Simulation summary

KBiTi₂O₆ in #225 (using the KBiHf₂O₆ cell parameters) was studied in DFT-PBE, where its calculated band gap equals 1.0 eV. Experiment gives unstrained K0.5Bi0.5TiO3 (alloy, P4mm) an optical gap of 3.01 eV (ceramic, direct, UV-visible). Mn₅CdS in #123 (using the Mn₅CdSe cell parameters) was studied in DFT-r2SCAN, where its calculated band gap equals 0.0 eV. RuCo₂Cu in #8 (under biaxial strain of +3% in the (100) plane, other dimensions fixed) was studied in DFT-PBEsol, where its calculated band gap equals 0.0 eV. MgZnO2 in R-3m (-1.5% biaxial strain in the (0001) plane) was studied in GW (G0W0@PBEsol), where its calculated band gap equals 4.7 eV. As measured, MgZnO2 (alloy, P63mc) has a band gap of 4.5 eV (film). AuAg₃O₂ in #166 (pressure: 7.5 GPa) was studied in DFT (LDA), where its calculated band gap equals 0.0 eV. LuInAl₂As₄ in #123 (using the ScInAl₂As₄ cell parameters) was studied in DFT-r2SCAN, where its calculated band gap equals 0.0 eV. Y2O3 in P-3m1 (on the lattice of La2O3) was studied in DFT-HSE06, where its calculated band gap equals 4.7 eV. When unstrained Y2O3 (Ia-3) is measured, the band gap is 5.8 eV. Within DFT-PBEsol, Be2Si in Fm-3m (-0.5% biaxial strain in the (001) plane) is found to have a calculated band gap of 0.0 eV. MoReS₂Se₂ in #187 (+2.4% biaxial strain parallel to (0001)) was studied in DFT-PBE, where its calculated band gap equals 0.0 eV. BiRuO₃ in #161 was studied in HSEsol, where its calculated band gap equals 0.0 eV. CdZnSeTe in R3m (-1.2% biaxial strain in the (10-10) plane) was studied in HSE06+D3(BJ)-ATM, where its calculated band gap equals 1.5 eV. Within PBE+D3(BJ), Sc₂Se₂Te in #160 (-1% biaxial strain parallel to (0001)) (remark: doubtful: the gap is so narrow that the bands may be crossed or inverted) is found to have a calculated band gap of 0.0 eV. Ti₅SiC₆ in #157 (using the Sn₅SiC₆ cell parameters) was studied in DFT-HSE06, where its calculated band gap equals 1.8 eV. A15 Ta₃Si (ε_[110] = -3%, uniaxial) was studied in DFT-PBE, where its calculated band gap equals 0.0 eV. As measured, unstrained Ta3Si (A15, Pm-3n) has a band gap of 0 eV (a metal, no gap). Within rSCAN, In₄GaAlAs₆ in #8 (pressure: 1 GPa) is found to have a calculated band gap of 0.5 eV. ordered MoSe₀.₅Te₁.₅ in #156 (ε_[0001] = -3%, uniaxial) was studied in DFT-HSE06, where its calculated band gap equals 0.8 eV.